Simulation summary

## tetragonal GeO2(100) surface, 11.2 Å thick layer
PBE+D3(BJ) results
ionization potential (IP): 8.1 eV

## CoPdNi (space group P3m1)
PBE results
total magnetic moment per atom: 0.9 μB/atom

## HfZr2TiO8 (space group I-4)
HSE06 results
remark: doubtful: it includes the strain energy of another functional's geometry
enthalpy of mixing ΔH_mix from the I41/a end members HfZrO4 and ZrTiO4: 2.578 meV atom⁻¹

## Al4SbAs3 (space group P-43m)
PBEsol results
formation energy: -0.3 eV/atom

## VMoO5 (space group P4/n), two-dimensional (2D) nanosheet, layer count 1
vdW-DF-cx results
remark: doubtful: it includes the strain energy of another functional's geometry
formation energy: -2.1 eV/atom

## Sn3PbSe4 (space group Pm-3m)
TPSS results
V/N: 28 A^3/atom

## orthorhombic GeSe, two-dimensional (2D) nanosheet, N = 2 layers
LDA results
electron affinity (EA): 3.9 eV
experiment: GeSe (Pnma): electron affinity = 4.27 eV (ionisation energy less the band gap)

## Ni3In2Sb2(010) surface (space group Cm), 8.1 Å thick layer
LDA results
electronic density of states near the Fermi level (within about 0.2 eV): 0.577 states/eV per atom

## CrS2(110) surface (space group I-42d), 7.2 Å thick layer
LDA results
remark: doubtful: the cells may differ in a second way, such as a distortion that only some of them made, so their differences needn't come from the stated change
average nearest-neighbor distance: 2.145 Å
slab thickness between the outermost nuclei: 5.280 Å
shortest interatomic distance d_min: 2.091 Å

## NbWS3Se (space group P1), Te substituting for Se (next to 2 Nb and 1 W), 1 in 4
r2SCAN+D3(BJ) results
substitution energy: 0.9 eV

## CoCu (space group P-3m1)
MEAM (force field) results
lowest zone-centre optic mode frequency (negative when imaginary): 88.82 cm⁻¹

## WMoS2Se2 (space group Pm), two-dimensional (2D) nanosheet, N = 2 layers
PET-OMAD-S+D3(BJ) (machine-learned potential) results
cleaving energy: 0.9 J/m2

## ScAlN2(11-20) surface (space group P-6m2), 5.2 Å thick layer
HSE06 results
electron affinity (EA): 2.2 eV

## PaBr4(101) surface (space group I4_1/amd), 5.9 Å thick layer
HSEsol results
electron affinity (EA): 4.0 eV

## Ga2PAs (space group Pmn21)
LDA results
formation energy: -0.4 eV/atom

## beta-MoSi2 (space group P6_222), neutral Li_i defect, periodic cell with 27 atoms
LDA results
calculated HOMO-LUMO gap: 0.000 eV